{"compound": "HfPt", "space_group": "Pnma", "method": "DFT (r2SCAN)", "bulk modulus [GPa]": 190}
{"compound": "Pt2SBr2", "space_group": "I-4m2", "method": "DD-r2SCANH with spin-orbit coupling", "excess of the least direct gap over the band gap by DD-r2SCANH [eV]": 0.67}
{"compound": "B2 La1 O6 Ti1", "space_group": "P-1", "method": "DFT (r2SCAN)", "density [g/cm³]": 4.41, "energy above competing phases [meV/atom]": 41, "cohesive energy [eV/atom]": 6.89}
{"compound": "Co1 Ni2 Ti1", "space_group": "P63/mmc", "method": "DFT (r2SCAN)", "largest atomic moment [μB]": 1.10, "magnetisation [T]": 0.22, "size of the spin polarisation at Fermi level [%]": 82, "lead of parallel spins over the best other order [meV per magnetic atom]": 17}
{"compound": "LiNi2AlO4", "space_group": "Cmmm", "method": "r2SCAN+U", "largest atomic moment [μB]": 1.64, "magnetisation [T]": 0.00, "lead of parallel spins over the best other order [meV per magnetic atom]": -125}
{"compound": "chalcopyrite CuGaS2", "space_group": "I-42d", "method": "r2SCAN+rVV10", "volume [Å³/atom]": 18.4, "experiment": "volume = 18.72 Å³/atom (diffraction)"}
{"compound": "Fe2TeO6", "space_group": "Cm", "method": "r2SCAN+rVV10", "volume [Å³/atom]": 10.8, "experiment": "Fe2TeO6 (P42/mnm): volume = 10.69 Å³/atom (diffraction)"}
{"compound": "UNb2B4", "space_group": "Immm", "method": "DFT (r2SCAN)", "density [g/cm³]": 9.43, "energy above competing phases [meV/atom]": 224, "cohesive energy [eV/atom]": 6.70, "states at Fermi level [per eV per atom]": 0.30}
{"compound": "Al4 Bi1 Se5", "space_group": "Pmm2", "system": "gap: HSE06, wavelength: 589, thickness: 500", "method": "r2SCAN+rVV10 with independent particles and HSE06's gap, at 589 nm", "refractive index at 589 nm, if that lies below the direct gap": 2.91, "birefringence at 589 nm, if that lies below the direct gap": 0.344}
{"compound": "As1 Cs1 Zn1", "space_group": "P63/mmc", "method": "r2SCAN+rVV10", "formation energy [eV/atom]": -0.57}
{"compound": "O4 Pb5 S1", "space_group": "P4/nmm", "method": "r2SCAN+rVV10", "magnetic moment [μB/atom]": 0.00}
{"compound": "S1 Se1 W1", "space_group": "P-3m1", "method": "rev-vdW-DF2", "magnetic moment [μB/atom]": 0.00}
{"compound": "Os2 Pr1 Si2", "space_group": "I4/mmm", "method": "DFT (r2SCAN)", "volume [Å³/atom]": 17.6, "experiment": "volume = 17.20 Å³/atom (diffraction)"}
{"compound": "Rh4 Sb9 Te4 Y13", "space_group": "R3", "method": "DFT (r2SCAN)", "theoretical band gap [eV]": 0.00}
{"compound": "As1 Au2 K1", "space_group": "I41/amd", "method": "HSEsol", "theoretical least direct gap [eV]": 0.99, "density [g/cm³]": 6.54, "energy above competing phases [meV/atom]": 68}
{"compound": "FeB3O6", "space_group": "P63/mmc", "method": "r2SCAN+U", "magnetic moment [μB/atom]": 0.00}
{"compound": "Ba1 Li2 Mn1 O8 V2", "space_group": "P-3", "method": "r2SCAN+U", "density [g/cm³]": 4.15, "energy above competing phases [meV/atom]": -12}
{"compound": "Al1 Co8", "space_group": "I4/mmm", "method": "DFT (r2SCAN)", "density [g/cm³]": 8.30, "energy above competing phases [meV/atom]": 49, "cohesive energy [eV/atom]": 4.67, "states at Fermi level [per eV per atom]": 0.57}
{"compound": "Co2 Pd5 Sn1", "space_group": "P4/mmm", "method": "DFT (PBE)", "density [g/cm³]": 10.66, "energy above competing phases [meV/atom]": 68, "cohesive energy [eV/atom]": 4.16, "states at Fermi level [per eV per atom]": 0.73}
{"compound": "MgCrO2", "space_group": "I4/mcm", "method": "r2SCAN+U", "formation energy [eV/atom]": -2.31}
{"compound": "Cu2 Ge2 Te3", "space_group": "R-3m", "method": "DFT (r2SCAN)", "magnetic moment [μB/atom]": 0.00}
{"compound": "Al1 Li1 O6 Si2", "space_group": "C222", "method": "r2SCAN+D4", "volume [Å³/atom]": 12.9, "experiment": "Al1 Li1 O6 Si2 (C2/c): volume = 9.72 Å³/atom (diffraction)"}
{"compound": "Cr1 F3", "space_group": "Fd-3m", "method": "r2SCAN+U", "formation energy [eV/atom]": -3.02, "experiment": "Cr1 F3 (hexagonal, R-3c): formation enthalpy = -1159 kJ/mol, or -3.0031 eV/atom (298 K)"}
{"compound": "Ca2 F1 N1", "space_group": "R-3m", "method": "diffusion Monte Carlo on cohesion (with LDA's fixed nodes)", "cohesive energy by diffusion Monte Carlo [eV per atom]": 4.53}
{"compound": "HfO2", "space_group": "Pmn21", "method": "DFT (r2SCAN)", "volume [Å³/atom]": 11.1, "experiment": "HfO2 (P21/c): volume = 11.53 Å³/atom (diffraction)"}
{"compound": "In1 Th1", "space_group": "P-62m", "method": "DFT (r2SCAN)", "density [g/cm³]": 8.68, "energy above competing phases [meV/atom]": 279, "cohesive energy [eV/atom]": 4.31, "states at Fermi level [per eV per atom]": 0.98}
{"compound": "B1 Fe3", "space_group": "I-42m", "method": "DFT (PBE)", "largest atomic moment [μB]": 1.98, "magnetisation [T]": 1.69, "size of the spin polarisation at Fermi level [%]": 0.0, "lead of parallel spins over the best other order [meV per magnetic atom]": 56, "experiment": "B1 Fe3 (tetragonal, I-4): saturation magnetisation = 1.61 T (298 K)"}
{"compound": "Al1 Cs1 O6 Ti2", "space_group": "C2/c", "method": "r2SCAN+rVV10", "formation energy [eV/atom]": -3.20}
{"compound": "BiS9", "space_group": "P321", "system": "no spin", "method": "DFT (r2SCAN)", "volume [Å³/atom]": 29.2}
{"compound": "Na2 O4 S1", "space_group": "I-42m", "method": "DFT (PBE)", "volume [Å³/atom]": 16.7, "experiment": "Na2 O4 S1 (Cmcm): volume = 12.57 Å³/atom (diffraction)"}
{"compound": "inverse trirutile Cr2MoO6", "method": "r2SCAN+U", "magnetic moment [μB/atom]": 0.00}
{"compound": "Ba1 Pb1 Sb2", "space_group": "P4/mmm", "method": "optB86b-vdW", "density [g/cm³]": 7.75, "states at Fermi level [per eV per atom]": 0.611}